Computed values

Q: What does PET-MAD-S 1.6 (machine-learned potential) give for ordered Sc0.5Al0.5N in Pna21 (pressure: 9 GPa)?
A: The enthalpy relative to the P4/mmm phase is 10.46 meV/atom.

Task: estimate the DFT (PBE) result for TiCrAlC in P-3m1.
Answer: mean atomic volume 12.5 Å3/atom

Q: What does DFT (PBEsol) give for HfW2Si6 in C2/m?
A: The mean density of states in a window of roughly ±0.2 eV centred on EF is 0.217 states/eV per atom.

Q: What does DFT (PBE) give for Ag5CuSn2 in Pmm2 (-3% uniaxial strain parallel to [100])?
A: The mean atomic volume is 18.6 Å3/atom.

Task: estimate the DFT (PBE) result for HfZrTiN3 in P3m1 (-0.75% (0001) biaxial strain).
Answer: out-of-plane strain normal to (0001) 0.633 %

Q: What does r2SCAN+rVV10 give for SnGeSeTe in Pm (+3.6% shear strain between [100] and [010]) (remark: doubtful: two programs disagree under rev-vdW-DF2)?
A: The electron effective mass is 0.26 m_e.

Q: What does PBE+D3(BJ) give for In5GaN6 in Cm (+1.6% uniaxial strain parallel to [001]) (remark: doubtful: so small a gap may close between the k-points)?
A: The calculated VBM–CBM gap is 0.02 eV.

Q: What does PBE+D3 give for 1T-SnS2?
A: The modulus of rigidity (Hill average) is 22.32 GPa, the polycrystalline Young's modulus (Hill) is 55.42 GPa and the relative energy E_rel (reference: Fd-3m structure) is -7.38 meV/atom.

Q: What does DFT (PBE) give for Ca2ZnN2 in I4/mmm?
A: The mean atomic volume is 16.3 Å3/atom.
As measured, it has a volume of 16.26 Å³/atom (diffraction).

Q: What does DFT (PBE) give for InBGe in P63/mmc?
A: The mean atomic volume is 19.3 Å3/atom.

Q: What does DFT (PBEsol) give for Pt2NCl in P-4m2 (-1.6% biaxial strain in the (001) plane) (remark: without LO-TO splitting)?
A: The maximum zone-center phonon frequency (no LO-TO splitting) is 745 cm-1.

Q: What does MACE-MPA-0 (machine-learned potential) give for Rb8SnGeS8 in F-43m (+1.5% uniaxial strain parallel to [001])?
A: The E_strain is 0.388 meV/atom and the uniaxial stress (+ tensile, − compressive) is 0.227 GPa.